DFT results

| formula | space group | system | method | cell volume per atom [Å^3/atom] | experiment |
|---|---|---|---|---|---|
| silver indium diselenide | R3m | - | MACE-MPA-0 (machine-learned potential) | 29.2 | AgInSe2 (I-42d): volume 27.00 Å³/atom (diffraction) |
| MgSbSe₃ | R-3 | - | DFT-LDA | 25.0 | - |
| ruthenium gallium phosphide (Ru₆Ga₅P) | Immm | - | PET-OMat-S (machine-learned potential) | 13.6 | - |
| ScNb₂Al₄ intermetallic | I4/mmm | - | PET-OMat-S (machine-learned potential) | 18.1 | - |
| rock-salt LuBi | Fm-3m | - | r2SCAN meta-GGA | 29.9 | - |
| C6Cl4O2 | P21/c | -0.75% biaxial strain in the (001) plane | r2SCAN+rVV10 | 16.2 | unstrained C6Cl4O2 (P21/c): volume 16.71 Å³/atom (123 K, diffraction) |
| tungsten | Pm-3n | under uniaxial strain of -2% in the [111] direction | SevenNet-l3i5 (machine-learned potential) | 16.4 | unstrained W (Pm-3n): volume 16.42 Å³/atom (diffraction) |
| scandium aluminum oxide (Sc₉Al₃O₂) | P-3m1 | - | r2SCAN meta-GGA | 18.3 | - |
| scandium nickel carbide (ScNiC₂) | P4/nmm | - | vdW-DF3-opt1 | 10.0 | - |
| BiZnPTe | R-3m | - | rev-vdW-DF2 | 26.1 | - |
| silver cadmium indium selenide (AgCdInSe₃) | Cm | Cm-ordered, unlike-pair fraction 57% | SevenNet-l3i5+D3(BJ) (machine-learned potential) | 28.1 | - |
| Mn6Al5Ge | Cmmm | - | DFT (PBEsol) | 12.3 | - |
| InGaNSb | Pmmm | - | DFT (PBEsol) | 18.6 | - |
| Ca₄MgCdP₂As₂ | Cm | (001) in-plane biaxial strain of +1% | r2SCAN meta-GGA | 24.9 | - |
| strontium manganese oxide (Sr₃Mn₂O₅) | Immm | - | MACE-MPA-0 (machine-learned potential) | 15.5 | - |
| HfSi₄C₄Sn | Cm | (001) in-plane biaxial strain of -3% | PET-MAD-S 1.6 (machine-learned potential) | 13.1 | - |